Simulation summary

According to rev-vdW-DF2, CuInSn in I4mm has a unit-cell parameter a of 3.195 Å, a unit cell dimension c of 12.40 Å, a ρ of 7.797 g/cm^3 and an average nearest-neighbor distance of 2.865 Å. At the DFT-PBE level, SrIn2 in P63/mmc (-1% uniaxial strain along [1-100]) shows a unit-cell parameter a of 5.065 Å, a unit cell dimension c of 8.163 Å, a ρ of 5.772 g/cm^3, an average nearest-neighbor distance of 3.131 Å, a distance from indium to the closest atom in its first coordination shell of 3.011 Å and a d_max from In to its first coordination shell of 3.813 Å. At the DFT-PBEsol level, SnGeSi2O8 in Imm2 (at 10 GPa) shows a unit-cell parameter a of 6.085 Å, a b lattice parameter of 6.215 Å, a unit cell dimension c of 5.724 Å, a ρ of 5.761 g/cm^3, an average nearest-neighbor distance of 1.795 Å and a distance from oxygen to the closest atom in its first coordination shell of 1.748 Å. According to DFT-PBEsol, ScGa2AlN4 in P-42m (at 8 GPa) has a unit-cell parameter a of 4.520 Å, a unit cell dimension c of 4.447 Å, a ρ of 4.888 g/cm^3, an average nearest-neighbor distance of 1.915 Å, a distance from gallium to the closest atom in its first coordination shell of 1.940 Å and a d_max from Ga to its first coordination shell of 1.940 Å. At the DFT-PBEsol level, ZrNiSi2 in Pmn2_1 shows a unit-cell parameter a of 3.849 Å, a b lattice parameter of 5.644 Å, a unit cell dimension c of 5.177 Å, a ρ of 6.086 g/cm^3, an average nearest-neighbor distance of 2.443 Å and a distance from zirconium to the closest atom in its first coordination shell of 2.691 Å. At the DFT-PBE level, Zn2SO4 in P2/c shows a unit-cell parameter a of 5.548 Å, a b lattice parameter of 4.511 Å, a unit cell dimension c of 8.313 Å, a ρ of 3.640 g/cm^3, an average nearest-neighbor distance of 1.673 Å and an angle between the a and c axes of the conventional cell of 95.94 deg. At the rVV10 level, WNbS2Te2 in P3m1 (-2% uniaxial strain along [11-20]) shows a unit-cell parameter a of 3.473 Å, a unit cell dimension c of 13.39 Å, a ρ of 7.167 g/cm^3, an average nearest-neighbor distance of 2.577 Å, a distance from tungsten to the closest atom in its first coordination shell of 2.468 Å and a d_max from W to its first coordination shell of 2.775 Å. According to DFT-PBEsol, Mn2Fe2PdNi11 in Amm2 has a unit-cell parameter a of 3.524 Å, a b lattice parameter of 14.16 Å, a unit cell dimension c of 7.073 Å, a ρ of 9.161 g/cm^3, an average nearest-neighbor distance of 2.450 Å and a distance from iron to the closest atom in its first coordination shell of 2.444 Å. At the DFT-PBEsol level, AuLi2AsTe4 in P-42m (-0.8% biaxial strain in the (110) plane) shows a unit-cell parameter a of 6.177 Å, a unit cell dimension c of 6.178 Å, a ρ of 5.609 g/cm^3, an average nearest-neighbor distance of 2.659 Å, a distance from gold to the closest atom in its first coordination shell of 2.678 Å and a d_max from Au to its first coordination shell of 2.687 Å. At the DFT-PBEsol level, ScTaCO in P-6m2 shows a unit-cell parameter a of 3.117 Å, a unit cell dimension c of 10.76 Å, a ρ of 9.316 g/cm^3 and an average nearest-neighbor distance of 2.177 Å. According to PBE+U, FeSb2O4 in P42/mbc has a unit-cell parameter a of 8.793 Å and a unit cell dimension c of 6.045 Å. In experiments on it, a = 8.59, c = 5.913 Å (schafarzikite, natural mineral). According to DFT-PBE, WMo in Imma has a unit-cell parameter a of 3.171 Å, a b lattice parameter of 4.488 Å, a unit cell dimension c of 8.983 Å, a ρ of 14.54 g/cm^3 and an average nearest-neighbor distance of 2.748 Å. According to DFT-PBEsol, Nd2HgSiO6 in P4/mmm has a unit-cell parameter a of 3.954 Å, a unit cell dimension c of 8.057 Å, a ρ of 8.082 g/cm^3 and an average nearest-neighbor distance of 2.032 Å. According to PBE+D3(BJ), AuHO in Aem2 (-2.4% biaxial strain in the (100) plane) (remark: doubtful) has a unit-cell parameter a of 4.183 Å, a b lattice parameter of 6.352 Å and a lattice strain Δd/d_0 of the (100) planes of 2.111 %. According to DFT (LDA), In4PAsSb2 in I-4 (+0.75% biaxial strain in the (001) plane) has a unit-cell parameter a of 6.250 Å, a unit cell dimension c of 12.23 Å, a ρ of 5.624 g/cm^3, an average nearest-neighbor distance of 2.621 Å, a distance from arsenic to the closest atom in its first coordination shell of 2.626 Å and a d_max from As to its first coordination shell of 2.626 Å. At the PBE+U level, LiMn2BiO4 in P4/nmm shows a unit-cell parameter a of 7.133 Å and a unit cell dimension c of 4.644 Å. At the DFT-PBEsol level, W2MoN3 in P-6m2 (-1% uniaxial strain along [1-100]) shows a unit-cell parameter a of 2.828 Å, a unit cell dimension c of 8.623 Å, a ρ of 13.98 g/cm^3, an average nearest-neighbor distance of 2.154 Å, a distance from molybdenum to the closest atom in its first coordination shell of 2.210 Å and a d_max from Mo to its first coordination shell of 2.218 Å. At the DFT-r2SCAN level, BaTiO3 in I4/m (+2% biaxial strain in the (001) plane) shows a unit-cell parameter a of 12.85 Å, a unit cell dimension c of 3.793 Å, a ρ of 4.944 g/cm^3, an average nearest-neighbor distance of 1.979 Å, a distance from oxygen to the closest atom in its first coordination shell of 1.810 Å and a d_max from O to its first coordination shell of 1.967 Å. Experiment gives unstrained BaTiO3 (phase II) a density of 6.02 g/cm³ (calculated density, as from X-ray cell). At the DFT (LDA) level, BeCd4Zn3Te8 in Pm (+2% biaxial strain in the (100) plane) shows a unit-cell parameter a of 7.398 Å, a b lattice parameter of 4.405 Å, a unit cell dimension c of 14.58 Å, a ρ of 5.857 g/cm^3, an average nearest-neighbor distance of 2.617 Å and a distance from zinc to the closest atom in its first coordination shell of 2.582 Å. According to DFT-PBE, BiRuO3 in R3c (+1.5% biaxial strain in the (0001) plane) has a unit-cell parameter a of 5.882 Å, a unit cell dimension c of 12.50 Å, a ρ of 9.520 g/cm^3, an average nearest-neighbor distance of 2.144 Å, a distance from oxygen to the closest atom in its first coordination shell of 2.078 Å and a d_max from O to its first coordination shell of 2.096 Å. At the DFT-PBE level, In2AlAsSb2 in Imm2 (-1.5% biaxial strain in the (001) plane) shows a unit-cell parameter a of 4.404 Å, a b lattice parameter of 4.444 Å, a unit cell dimension c of 19.24 Å, a ρ of 5.071 g/cm^3, an average nearest-neighbor distance of 2.691 Å and a distance from arsenic to the closest atom in its first coordination shell of 2.560 Å. According to DFT-PBEsol, CaSnO3 in R-3 (at 12 GPa) has a unit-cell parameter a of 5.416 Å, a unit cell dimension c of 14.59 Å, a ρ of 5.559 g/cm^3, an average nearest-neighbor distance of 2.061 Å, a distance from oxygen to the closest atom in its first coordination shell of 2.023 Å and a d_max from O to its first coordination shell of 2.358 Å. Measurements on CaSnO3 (R-3) at ambient pressure find a = 5.487, c = 15.287 Å (diffraction). Measurements on CaSnO3 (perovskite type, Pnma) at ambient pressure find a density of 5.572 g/cm³ (X-ray cell volume). At the PBE+D3(BJ) level, GaBNAs in P-6m2 (-1% uniaxial strain along [11-20]) shows a unit-cell parameter a of 3.294 Å, a unit cell dimension c of 6.779 Å, a ρ of 4.446 g/cm^3, an average nearest-neighbor distance of 1.894 Å, a distance from boron to the closest atom in its first coordination shell of 1.893 Å and a d_max from B to its first coordination shell of 1.900 Å. According to DFT-PBEsol, ZrTi3Si4 in Pm (-2.4% uniaxial strain along [100]) has a unit-cell parameter a of 4.934 Å, a b lattice parameter of 3.674 Å, a unit cell dimension c of 6.646 Å, a ρ of 4.785 g/cm^3, an average nearest-neighbor distance of 2.482 Å and a distance from titanium to the closest atom in its first coordination shell of 2.529 Å. According to DFT-r2SCAN, LuCu4Al8 in I4/mmm (+1% biaxial strain in the (001) plane) has a unit-cell parameter a of 8.798 Å, a unit cell dimension c of 5.036 Å, a ρ of 5.496 g/cm^3, an average nearest-neighbor distance of 2.617 Å, a distance from aluminum to the closest atom in its first coordination shell of 2.550 Å and a d_max from Al to its first coordination shell of 3.164 Å. At the DFT-PBE level, MgZn4CdO6 in P3m1 (-0.8% biaxial strain in the (0001) plane) shows a unit-cell parameter a of 3.303 Å, a unit cell dimension c of 16.36 Å, a ρ of 5.312 g/cm^3, an average nearest-neighbor distance of 2.005 Å, a distance from zinc to the closest atom in its first coordination shell of 1.974 Å and a d_max from Zn to its first coordination shell of 2.017 Å. According to DFT-r2SCAN, SnPbZrNbO6 in Imm2 (+1.5% uniaxial strain along [100]) has a unit-cell parameter a of 5.878 Å, a b lattice parameter of 5.768 Å, a unit cell dimension c of 8.368 Å, a ρ of 7.094 g/cm^3, an average nearest-neighbor distance of 2.080 Å and a distance from tin to the closest atom in its first coordination shell of 2.381 Å. At the DFT-PBEsol level, zinc-blende GaN in F-43m (+0.5% uniaxial strain along [111]) shows a unit-cell parameter a of 4.501 Å, a ρ of 6.098 g/cm^3, an average nearest-neighbor distance of 1.948 Å, a distance from gallium to the closest atom in its first coordination shell of 1.948 Å, a d_max from Ga to its first coordination shell of 1.952 Å and an avg. transverse strain ε_T of -0.087 %. In experiments on unstrained GaN (cubic, F-43m), a = 4.511 Å. In experiments on unstrained GaN (zincblende, F-43m), the density is 6.095 g/cm³. According to DFT-PBE, lithiophilite (LiMnPO4) has a unit-cell parameter a of 10.54 Å, a b lattice parameter of 6.152 Å, a unit cell dimension c of 4.776 Å, a ρ of 3.366 g/cm^3, an average nearest-neighbor distance of 1.720 Å and a smallest separation between any manganese atom and another atom of 2.142 Å. Measurements on LiMnPO4 (Pnma) find a = 10.419, b = 6.088, c = 4.73 Å (150 K, four-circle X-ray diffraction, on the paper's own axes) and a density of 3.44 g/cm³ (lithiophilite, olivine type, calculated from X-ray cell). At the PBE+D3(BJ) level, TaMo3S8 in Imm2 (-1% uniaxial strain along [001]) shows a unit-cell parameter a of 3.199 Å, a b lattice parameter of 23.92 Å, a unit cell dimension c of 5.474 Å, a ρ of 5.750 g/cm^3, an average nearest-neighbor distance of 2.405 Å and a distance from sulfur to the closest atom in its first coordination shell of 2.399 Å. According to DFT-PBE, Mn3Ir2Al3 in P-6m2 (+1% uniaxial strain along [0001]) has a unit-cell parameter a of 4.246 Å, a unit cell dimension c of 7.881 Å, a ρ of 8.505 g/cm^3, an average nearest-neighbor distance of 2.517 Å, a distance from aluminum to the closest atom in its first coordination shell of 2.451 Å and a d_max from Al to its first coordination shell of 2.809 Å. According to PBE+D3(BJ), Ge2CO2 in I-4m2 (-0.8% biaxial strain in the (001) plane) has a unit-cell parameter a of 3.106 Å, a unit cell dimension c of 12.55 Å, a ρ of 5.190 g/cm^3, an average nearest-neighbor distance of 1.841 Å, a distance from oxygen to the closest atom in its first coordination shell of 1.818 Å and a d_max from O to its first coordination shell of 1.818 Å.